First-principles data

With HSE06@PBE, we obtain for W4Se7Te (P3m1, No. 156) (biaxially strained by +3% in the (0001) plane, cell otherwise fixed) a theoretical band gap of 0.94 eV. Calculations on LiLaBi2 (P4/nmm, No. 129) (+0.75% strain applied along the [110] axis) with PBEsol (remark: doubtful) yield a D(E) averaged from about 0.2 eV below to about 0.2 eV above E_F of 0.316 states/eV per atom and an energy relative to the unstrained structure of 0.136 meV per atom. With PBEsol, we obtain for Ba3ZrSn2O9 (P4/mmm, No. 123) (-0.5% strain applied along the [001] axis) a ⟨ε_⊥⟩ of 0.114 %. With rev-vdW-DF2, we obtain for Sn4SeTe7 (P3m1, No. 156) a heat of formation of -0.07 eV atom⁻¹. Calculations on Co2Ni2SnSi7 (Fmm2, No. 42) with PBE yield a heat of formation of -0.32 eV atom⁻¹. Calculations on CsAlSiO4 (P1, No. 1) with RPBE (remark: doubtful) yield a hole eff. mass (directional harmonic avg.) of 7.779 m0. Calculations on stishovite (SiO2) (P42/mnm) (at 9 GPa) with non-SCC DFTB (tight binding) yield a V/N of 7.3 Å3/atom. Measurements on SiO2 (P42/mnm) at ambient pressure find a volume of 7.77 Å³/atom (diffraction). Calculations on InGaSTe (Pmn2_1, No. 31) (-3% strain applied along the [100] axis) with PBEsol (remark: doubtful) yield a theoretical min. direct gap of 1.260 eV. With SevenNet-l3i5 (machine-learned potential), we obtain for LaAuCdCu (F-43m, No. 216) a frequency of the lowest Γ-point optical mode (negative values denote imaginary frequencies) of 35.93 cm^-1. With PBE, we obtain for Ta2PSbS2 (Cm, No. 8) a V/N of 19.5 Å3/atom. Calculations on MnCo2 (P-3m1, No. 164) with PBEsol yield a total DOS at the Fermi energy of 1.554 states/eV per atom and an average Fermi velocity of 2.878 10⁵ m/s. Calculations on FePtPdNi (Pmmm, No. 47) ((001) biaxial strain, ε = -1.2%) with PBE yield a distance from palladium to the furthest atom in its first coordination sphere of 2.729 angstrom and an out-of-plane strain ε_⊥ for the (001) orientation of 1.343 %. Calculations on MoSn (P2_13, No. 198) with PET-MAD-S 1.6 (machine-learned potential) yield a V/N of 18.6 Å3/atom. Calculations on MgZn2S2Se (P3m1, No. 156) ((0001) biaxial strain, ε = -1.5%) with LAK yield a V/N of 21.8 Å3/atom. Calculations on InAlNSb (P3m1, No. 156) (+2% strain applied along the [0001] axis) with LDA (remark: doubtful) yield an energy relative to the unstrained structure of 3.470 meV per atom. With HSEsol, we obtain for NdOI (P4/nmm, No. 129) a theoretical band gap of 3.71 eV.